Simulation summary

Rb2PdCuCl6 [Fm-3m] was studied in WC, where its electronic DOS in a window of about ±0.4 eV centered on the Fermi energy equals 0.231 states/eV per atom.
Within PET-OMAD-S (machine-learned potential), LiVO3 [Cm] is found to have a modulus of rigidity (Hill average) of 13.05 GPa, a Young's modulus E in the Hill approximation of 35.63 GPa, a Poisson's ratio (Hill) of 0.365, a polycrystalline longitudinal sound velocity of 5.161 km s⁻¹, a polycrystalline transverse sound velocity of 2.378 km s⁻¹ and a Debye temperature from elastic constants of 321.7 K.
Within PET-OMAD-S+D3(BJ) (machine-learned potential), Ag2In2TeSe3 [C2] is found to have a softest optical mode frequency at q = 0 (negative if unstable) of 16.17 cm^-1.
MgZn2S2Te [Imm2] was studied in DFT-LDA, where its computed direct gap E_g,dir equals 1.116 eV.
MgTiO3 [R32] was studied in DFT (PBEsol) (remark: without LO-TO splitting), where its ω_max(Γ) equals 759 cm^-1. When MgTiO3 (R-3) is measured, the highest zone-centre phonon is 714 cm⁻¹ (powder, 293 K, Raman spectroscopy).
Within DFT (PBEsol), IrGaAl2 [Cmcm] is found to have a resistivity ρ at 300 K of 28.8 μΩ·cm.
AgTlS [P-6m2] was studied in MACE-MPA-0 (machine-learned potential), where its bulk elastic modulus equals 38 GPa.
Within hybrid DFT (HSE06), BaAgCuSi [R3m] (remark: doubtful: it includes the strain energy of another functional's geometry) is found to have a ΔH_f of -0.20 eV atom⁻¹.
In3Al3N2As4 [P3m1] was studied in DFT (r2SCAN), where its ΔH_f equals -0.23 eV atom⁻¹.
ScTiP2 [R-3m] (at 10 GPa) was studied in MACE-MPA-0 (machine-learned potential), where its average volume per atom equals 15.6 Å^3/atom.
Within HISS, Ta3W2Mo [Cmm2] is found to have an average volume per atom of 16.7 Å^3/atom.
MgZn5Se6 [P3m1] (lattice parameters set to MgZn5S6 values) was studied in DFT (r2SCAN), where its avg. NN distance r_NN equals 2.344 Å and its average nearest-neighbor distance at the 4-coordinate Se site equals 2.354 Å.